Q: What does GGA-PBEsol give for cubic ZrMoZn4 in F-43m (+1% biaxial strain in the (111) plane) (remark: without LO-TO splitting)?
A: The ω_max(Γ) is 322 1/cm.

Task: estimate the DFT-LDA result for orthorhombic TiNbCN in Pmma.
Answer: theoretical VBM–CBM gap 0.00 eV

Q: What does LC-ωPBE give for trigonal Li3LaSb2 in P-3m1?
A: The theoretical VBM–CBM gap is 4.10 eV.

Q: What does r²SCAN+D4 give for CaMg2Se3 in Immm?
A: The ⟨ε_∞⟩ is 5.594 and the directionally averaged long-wavelength refractive index is 2.365.

Q: What does HSEsol give for monoclinic Y3LuCo4 in Cm (at 7.5 GPa) (remark: doubtful: it relaxed to a cell whose proportions differ from the given one's by over 8%)?
A: The theoretical VBM–CBM gap is 0.00 eV.

Task: estimate the r²SCAN result for trigonal BaGa2Si2 in P-3m1 (on the lattice of BaAl2Si2).
Answer: density of electronic states g(E) within roughly 0.2 eV on either side of the Fermi level 0.180 states/eV per atom, directionally averaged bare plasma frequency 2.437 eV, Drude plasma frequency for light polarized in the basal plane 2.670 eV, ħω_p,c 1.888 eV, orientation-averaged ρλ product 50.21 10⁻¹⁶ Ω m² and in-plane ρλ product 44.51 10⁻¹⁶ Ω m²

Q: What does SevenNet-0 (machine-learned potential) give for tetragonal CoIn2Cu in P4/mmm (remark: not the ground state)?
A: The bulk modulus K is 112 GPa.

Task: estimate the GGA-PBEsol result for rhombohedral SrAg2PbCl6 in R-3.
Answer: ΔE_f -1.27 eV/atom

Task: estimate the DFT-LDA result for MgWO4 in Cmcm (remark: doubtful: it includes the strain energy of another functional's geometry).
Answer: ΔE_f -2.68 eV/atom
In experiments on MgWO4 (monoclinic, P2/c), the formation enthalpy is -1533.9 kJ/mol (298 K).

Task: estimate the HSE result for tetragonal Re2CoZn in P4mm (on the lattice of Mn2CoZn).
Answer: density of electronic states g(E) within roughly 0.2 eV on either side of the Fermi level 0.579 states/eV per atom and average electron speed at the Fermi level 2.863 10⁵ m/s

Task: estimate the GGA-PBEsol result for Cu3In2Ge in P6/mmm.
Answer: lowest zone-center optical phonon frequency (negative if imaginary) 64.59 1/cm

Q: What does SevenNet-0 (machine-learned potential) give for monoclinic Li2InRhO4 in P2/m?
A: The ΔE_f is -1.47 eV/atom.

Q: What does PET-OMat-S (machine-learned potential) give for monoclinic HgAuBi2As2 in Pm (remark: doubtful: this method may have relaxed the cell to another structure than the given one)?
A: The lowest zone-center optical phonon frequency (negative if imaginary) is 27.43 1/cm.

Task: estimate the DFT-LDA result for tetragonal BeHgGe2P4 in I-4 (remark: doubtful: it includes the strain energy of another functional's geometry).
Answer: ΔE_f -0.12 eV/atom

Task: estimate the GGA-PBEsol result for cubic V2MoRu in Fm-3m (remark: without LO-TO splitting).
Answer: ω_max(Γ) 250 1/cm

Q: What does HSE give for cubic SrYAl4 in F-43m?
A: The average volume per atom is 21.8 Å3/atom.

Q: What does rVV10 give for monoclinic NiAl2S4 in C2/m?
A: The ΔE_f is -0.96 eV/atom.

Task: estimate the PBEsol+D3(BJ) result for tetragonal LaTeBr in P4/nmm (on the lattice of LaTeCl) (remark: doubtful: the gap is so narrow that the bands may be crossed or inverted).
Answer: theoretical VBM–CBM gap 0.13 eV

Q: What does r²SCAN+D3(BJ)-ATM give for monoclinic NaLi2TaO4 in C2/m?
A: The average volume per atom is 10.4 Å3/atom.

Task: estimate the GFN1-xTB (tight binding) result for rhombohedral Pb2SeTe in R-3m (-1.5% biaxial strain in the (0001) plane).
Answer: strain energy per atom 3.236 meV/atom and avg. in-plane stress (+ = tension) -1.253 GPa

Q: What does r²SCANh give for tetragonal lithium aluminum disulfide in P-4m2?
A: The average volume per atom is 19.4 Å3/atom.

Q: What does HSE give for tetragonal Be2SSe in P-4m2 (-1% biaxial strain in the (100) plane)?
A: The theoretical VBM–CBM gap is 3.36 eV.

Task: estimate the r²SCAN result for rhombohedral ScAl2CNO in R-3m (-1.5% uniaxial strain along [11-20]).
Answer: average Poisson strain 0.346 %

Task: estimate the r²SCAN result for Ga4Al2BP7 in R3m (remark: without LO-TO splitting).
Answer: ω_max(Γ) 724 1/cm

Q: What does GGA-PBEsol give for rhombohedral In3Al2Sb2As3 in R3m?
A: The average volume per atom is 28.5 Å3/atom.

Q: What does SevenNet-0 (machine-learned potential) give for cubic NbCr3C4 in Pm-3m?
A: The Debye temperature derived from elastic moduli is 395.4 K.

Q: What does SevenNet-l3i5 (machine-learned potential) give for tetragonal Mg4RhCu in P4/mmm?
A: The average volume per atom is 17.3 Å3/atom.

Task: estimate the optB88-vdW result for GeSe2 in C222.
Answer: average volume per atom 27.8 Å3/atom

Q: What does GGA-PBEsol give for monoclinic InAlTe3 in Cc?
A: The arithmetic mean of the Voigt and Reuss shear moduli is 14.13 GPa, the E_VRH is 35.29 GPa, the ν_H is 0.248, the longitudinal wave velocity of the polycrystalline aggregate is 2.833 km s⁻¹ and the transverse acoustic velocity v_T in polycrystalline form is 1.639 km s⁻¹.

Task: estimate the GGA-PBEsol result for Heusler YCu2In in Fm-3m.
Answer: density 7.857 g/cm3, average nearest-neighbour interatomic distance 2.832 Å, a-axis length 6.539 Å and mean distance between the yttrium site and the 8 closest atoms 2.832 Å
In experiments on it, a = 6.601 Å (diffraction).

Q: What does SOGGA11 give for monoclinic niobia in C2/m (+1.6% uniaxial strain along [100], other dimensions held) (remark: doubtful: it relaxed to a cell whose proportions differ from the given one's by over 8%; without LO-TO splitting)?
A: The ω_max(Γ) is 929 1/cm.
Experimentally, unstrained Nb2O5 (N, C2/m) has a highest zone-centre phonon of 995 cm⁻¹ (298 K).

Task: estimate the HSE result for hexagonal RuAg3 in P-6m2 (remark: doubtful: it includes the strain energy of another functional's geometry).
Answer: ΔE_f 0.31 eV/atom